DFT results

crystal, space group, system, functional, remark, result, lab value
ZnAl2SnO6, "R3, rhombohedral", "neutral vacant O site (site 1 of 2), simulation box of 40 atoms", DSH, -, computed largest energy gap near the Fermi level 4.037 eV; computed occupied-unoccupied gap 4.037 eV, -
HfZr3O8, C222, -, M05-2X, -, computed largest energy gap near the Fermi level 9.091 eV; computed occupied-unoccupied gap 9.091 eV, -
MgZn5S5Se, "R3m, rhombohedral", -, HSE06, -, computed largest energy gap near the Fermi level 2.704 eV; computed occupied-unoccupied gap 2.704 eV, -
In6TeS2Se3, "Cm, monoclinic", "neutral vacant S site (site 2 of 2), simulation box of 36 atoms", HSE06+D3(BJ), -, computed largest energy gap near the Fermi level 0.996 eV; computed occupied-unoccupied gap 0.996 eV, -
Ge5Si, "P31m, trigonal", "Al on the Si site, 1/6 substitution", HSE06, -, computed largest energy gap near the Fermi level 0.462 eV; computed occupied-unoccupied gap 0.000 eV, -
MgCN2, P63/mmc, "In substituting for Mg, 1 in 18", HSE06, -, computed largest energy gap near the Fermi level 3.333 eV; computed occupied-unoccupied gap 0.000 eV, -
Cs2KIrH6, "Fm-3m, cubic", "neutral antisite K on the Cs sublattice, simulation box of 40 atoms", WC, -, computed largest energy gap near the Fermi level 2.585 eV; computed occupied-unoccupied gap 2.585 eV, -
CoBiAsO5, "P-1, triclinic", "neutral vacant O site (site 1 of 5), simulation box of 32 atoms", HSE06, -, computed largest energy gap near the Fermi level 3.485 eV; computed occupied-unoccupied gap 3.485 eV; M_tot per cell 12 μ_B; max. atomic spin moment ms 2.694 μ_B, -
Cd2Zn3O5, "R-3m, rhombohedral", "In on the Cd site, 1/8 substitution", HSE06, -, computed largest energy gap near the Fermi level 1.280 eV; computed occupied-unoccupied gap 0.000 eV, "Cd0.4Zn0.6O (alloy, wurtzite, P63mc): optical gap 2.95 eV (direct, electrodeposited polycrystalline film, optical transmission)"
La2Y2Lu2O9, "P-3m1, trigonal", "Hf on the Y site, 1/6 substitution", DD-RSH-CAM, -, computed largest energy gap near the Fermi level 4.196 eV; computed occupied-unoccupied gap 1.927 eV; M_tot per cell 1 μ_B; max. atomic spin moment ms 0.047 μ_B, -
In3AlP2As2, "Amm2, orthorhombic", -, HSE06, -, computed largest energy gap near the Fermi level 1.358 eV; computed occupied-unoccupied gap 1.358 eV, -
Mo4Se5Te3, Cm, "S substituting for Se (site 1 of 5), 10% S", HSE06+D3(BJ), -, computed largest energy gap near the Fermi level 1.164 eV; computed occupied-unoccupied gap 1.164 eV, -
chalcopyrite AgGaSe2, I-42d, "Cd substituting for Ga, 1 in 10", r2SCAN, -, computed largest energy gap near the Fermi level 0.818 eV; computed occupied-unoccupied gap 0.000 eV, "undoped AgGaSe2 (chalcopyrite, I-42d): band gap 1.83 eV (300 K)"
BaLaZnNbO6, P1, -, HISS, -, computed largest energy gap near the Fermi level 5.741 eV; computed occupied-unoccupied gap 5.741 eV, -
Ba2CaPd3O6, "Fmmm, orthorhombic", -, LAK, -, computed largest energy gap near the Fermi level 1.959 eV; computed occupied-unoccupied gap 1.959 eV, -
GeS2, "Fdd2, orthorhombic", "Si on the Ge site (site 1 of 2), 1/12 substitution", DD-r²SCANH, -, computed largest energy gap near the Fermi level 4.395 eV; computed occupied-unoccupied gap 4.395 eV, undoped GeS2 (phase not stated): band gap 3.4 eV
RaB2SnO6, "R-3, rhombohedral", "neutral vacant Sn site, simulation box of 40 atoms", PBEsol0, -, computed largest energy gap near the Fermi level 3.694 eV; M_tot per cell 4 μ_B; max. atomic spin moment ms 0.395 μ_B, -
Sc2GaAl3N6, P4mm, "Y substituting for Sc (site 1 of 2), 1 in 8", r²SCAN+SOC, -, computed largest energy gap near the Fermi level 1.135 eV; computed occupied-unoccupied gap 1.135 eV, -
CuGeO3, -, "neutral vacant O site (site 2 of 3) in a sheet, simulation box of 30 atoms", r²SCAN+rVV10, not the ground state, computed largest energy gap near the Fermi level 0.899 eV; computed occupied-unoccupied gap 0.520 eV, -
Pb3SnS4, Pmn21, "neutral S vacancy (site 1 of 3), 32-atom cell", GW (G0W0@r²SCAN), -, computed largest energy gap near the Fermi level 0.620 eV; computed occupied-unoccupied gap 0.620 eV, -
ScCuZrSe4, "Imma, orthorhombic", "neutral vacant Se site (next to 1 Cu, 2 Sc and 1 Zr), simulation box of 28 atoms", HSE06, -, computed largest energy gap near the Fermi level 0.665 eV; computed occupied-unoccupied gap 0.000 eV, -
CsMgInAs2, "C2/m, monoclinic", "neutral vacant As site (5-fold site), simulation box of 30 atoms", HSE06, -, computed largest energy gap near the Fermi level 1.040 eV; computed occupied-unoccupied gap 0.000 eV, -
CaV2O6, "C2/m, monoclinic", "Ta on the vanadium site, 1/6 substitution", TPSSh, -, computed largest energy gap near the Fermi level 3.813 eV; computed occupied-unoccupied gap 3.813 eV, -
RbAgO2, "Cmcm, orthorhombic", "N on the O site, 1/16 substitution", vdW-DF-C09, -, computed largest energy gap near the Fermi level 0.749 eV; computed occupied-unoccupied gap 0.749 eV, -
La2ZnTiO6, "P2_1/c, monoclinic", "Sc on the La site, 1/8 substitution", HSE06, -, computed largest energy gap near the Fermi level 4.723 eV; computed occupied-unoccupied gap 4.723 eV, "undoped La2ZnTiO6 (P21/c): band gap 3.9 eV (powder, diffuse reflectance)"
OII-HfO2, -, -, HSEsol, -, computed largest energy gap near the Fermi level 4.884 eV; computed occupied-unoccupied gap 4.884 eV, HfO2 (phase not stated): band gap 5.5 eV (approximate)
Ga3AlAs4, "R3m, rhombohedral", -, HSE12s, -, computed largest energy gap near the Fermi level 1.645 eV; computed occupied-unoccupied gap 1.645 eV, "Ga0.75Al0.25As (alloy, F-43m): band gap 1.81 eV (film, 300 K, direct, reflectivity)"
Bi3TaO7, "C222_1, orthorhombic", "neutral vacant Ta site, simulation box of 44 atoms", HSE06, -, computed largest energy gap near the Fermi level 1.513 eV; computed occupied-unoccupied gap 0.000 eV; M_tot per cell 1 μ_B; max. atomic spin moment ms 0.181 μ_B, -
WMoSSe3, "Pmm2, orthorhombic", "P on the S site, 1/8 substitution", r2SCAN, -, computed largest energy gap near the Fermi level 0.816 eV; computed occupied-unoccupied gap 0.000 eV, -
AuPO4, "C2/c, monoclinic", "Ge on the Au site, 1/6 substitution", HISS, -, computed largest energy gap near the Fermi level 2.816 eV; computed occupied-unoccupied gap 2.816 eV; M_tot per cell 1 μ_B; max. atomic spin moment ms 0.661 μ_B, -
ferroelectric LiTaO3, -, "Ni on the Ta site, 1/8 substitution", r2SCAN, -, computed largest energy gap near the Fermi level 2.133 eV; computed occupied-unoccupied gap 0.000 eV, undoped LiTaO3 (R3c): band gap 4.7 eV
KLa2TaO6, "R3, rhombohedral", "Sr on the K site, 1/4 substitution", HSE06, -, computed largest energy gap near the Fermi level 3.955 eV; computed occupied-unoccupied gap 1.019 eV; M_tot per cell 1 μ_B; max. atomic spin moment ms 0.318 μ_B, -